First-principles data

compound, symmetry, system, functional, calculated band gap [eV], expt.
Pb2Nb2O3(SeO3)4, C2/c, on the r2SCAN structure, an optimally tuned hybrid with spin-orbit coupling, 4.48, Pb2Nb2O3(SeO3)4 (monoclinic): band gap = 3.15 eV
orthorhombic BaZn2As2, -, on the r2SCAN structure, DFT-HSE06, 0.78, "BaZn2As2 (tetragonal ThCr2Si2-type (beta), I4/mmm): band gap = 0.23 eV (ceramic, four-probe dc conductivity)"
marcasite-type RuAs2, Pnnm, on the r2SCAN structure, DD-RSH-CAM with spin-orbit coupling, 0.77, "optical gap = 0.8 eV (300 K, direct, approximate)"
KBaB5O9, P21/c, on the r2SCAN structure, G0W0 from r2SCAN, 8.21, -
CsGdZnTe3, Cmcm, -, HSEsol, 2.05, "band gap = 2.12 eV (orthorhombic, approximate)"
Ba3InS4Cl, I4/mcm, on the r2SCAN+rVV10 structure, B3LYP, 4.25, -
hexagonal Na3Sb, P63/mmc, -, HSEsol, 1.01, "band gap = 1.1 eV (hexagonal, n-type photocathode)"
cubic AlSb, -, on the r2SCAN+rVV10 structure, "HSE06, changed by as much as spin-orbit coupling changes the semilocal one", 1.56, "band gap = 1.6 eV (zincblende, 0 K)"
Sr2CaWO6, P21/c, on the r2SCAN structure, LC-ωPBE, 10.13, "band gap = 3.51 eV (double perovskite, powder, optical gap quoted from earlier work)"
zinc-blende CuBr, -, -, r2SCAN0, 3.15, "band gap = 3.08 eV (cubic (Td), single crystal, direct)"
PbB4O7, Pmn2_1, -, BLYP, 4.25, -
rock-salt AgBr, -, -, PBE+D3, 0.67, "band gap = 2.5 eV (powder, UV-vis diffuse reflectance)"